DFT results

When ordered In0.25Ga0.5Al0.25As (Cm, no. 8) (+0.75% strain applied along the [001] axis) is calculated with DFT (PBE), the hole mass (harmonic mean over directions) is 0.100 m_e.
We ran PET-MAD-S 1.6 (machine-learned potential) on ordered Cd0.5Zn0.5Se0.5Te0.5 (P3m1, no. 156) and found that its volume is 29 Å³/atom.
When IrCo3GeSi3 (R3, no. 146) is calculated with SevenNet-l3i5 (machine-learned potential), the energy of formation is -0.5 eV/atom.
We ran MACE-MPA-0 (machine-learned potential) on CsNbF6 (R-3) (-1.5% uniaxial strain along [0001]) (remark: doubtful) and found that its volume is 21 Å³/atom. As measured, unstrained CsNbF6 (R-3) has a volume of 18.22 Å³/atom (diffraction).
We ran DFT-LDA on AlBN2 (Pmma, no. 51) (remark: doubtful: it includes the strain energy of another functional's geometry) and found that its energy of formation is -1.0 eV/atom.
We ran PET-OMAD-S (machine-learned potential) on AuInTeSe (R3m) and found that its shear modulus (Hill average) is 22.03 GPa, its Young's modulus (Hill average) is 59.65 GPa, its elastic constant C11 is 98.46 GPa, its elastic constant C12 is 53.58 GPa, its elastic constant C13 is 54.43 GPa and its elastic constant C33 is 90.32 GPa.
When AlBAsSb (R3m, no. 160) ((0001) biaxial strain, ε = -0.75%) is calculated with PET-OMat-S (machine-learned potential) (remark: doubtful: it relaxed to a cell whose proportions differ from the given one's by over 8%), the volume is 21 Å³/atom.
When Cd (Fm-3m) is calculated with AM05, the density of states within about 0.2 eV of the Fermi level is 0.359 states/eV per atom.
When LaIn2Sn (P4/mmm, no. 123) is calculated with DFT (PBE) (remark: without LO-TO splitting), the top optical phonon is 142 cm-1.
We ran optB86b-vdW on Sn2S3Se (Imm2) and found that its calculated smallest direct gap is 0.708 eV.
When TiTa (R-3m, no. 166) is calculated with SCAN (remark: doubtful: it includes the strain energy of another functional's geometry), the energy of formation is 0.1 eV/atom.
We ran DFT-LDA on L12 Ni3Fe (Pm-3m) and found that its volume is 10 Å³/atom. In experiments on it, the volume is 11.14 Å³/atom (diffraction).
When ordered Si0.5Ge0.5 (Pmna, no. 53) (shear strain of +4.5% between the [100] and [010] directions) is calculated with PW91, the lowest optical phonon at the zone centre (negative if imaginary) is 71.80 cm⁻¹.
When copper (Fm-3m, no. 225) ((110) biaxial strain, ε = -3%) is calculated with DFT (PBE) (remark: doubtful), the energy relative to the unstrained cell is 14.83 meV/atom.
When ZrTiO4 (Cmmm) (+1.5% shear strain between [100] and [010]) is calculated with DFT (PBEsol), the lowest optical phonon at the zone centre (negative if imaginary) is -165.5 cm⁻¹.
We ran DFT (PBE) on niobium hemicarbide (P-3m1, no. 164) and found that its density of states within about 0.2 eV of the Fermi level is 0.485 states/eV per atom.
When Al2O3 (R-3) (+2% uniaxial strain along [0001]) is calculated with DFT (PBEsol), the mean transverse strain is -0.239 %.
We ran DFT-LDA on TiTaAl6 (Cmmm, no. 65) (biaxially strained by +3% in the (001) plane, cell otherwise fixed) and found that its mean distance to the nearest neighbour is 2.674 Å, its shortest distance from Ta to its first shell of neighbours is 2.678 Å and its longest distance from Ta to its first shell of neighbours is 2.912 Å.
We ran DFT (PBEsol) on Mg2PdZn (P4/mmm, no. 123) (uniaxially strained by -3% along [110], zero transverse strain) and found that its calculated band gap is 0.0 eV.
When ordered CdS0.5Se0.5 (P-4m2, no. 115) ((110) biaxial strain, ε = -1.5%) is calculated with DFT-LDA, the calculated smallest direct gap is 0.541 eV.
We ran HSE06@PBE on InGaAl4As6 (C222) (-1.2% biaxial strain in the (001) plane) and found that its calculated smallest direct gap is 1.964 eV.
When FePtPd2 (Fm-3m) (at 2 GPa) is calculated with WC, the net moment is 1.0 μB/atom.
We ran Stillinger-Weber (force field) on ordered Cd0.2Hg0.8Te (I-4m2, no. 119) and found that its bulk modulus is 42 GPa.
We ran DFT (PBE) on zincblende gallium(III) antimonide (F-43m, no. 216) ((111) biaxial strain, ε = -3%) and found that its volume is 29 Å³/atom.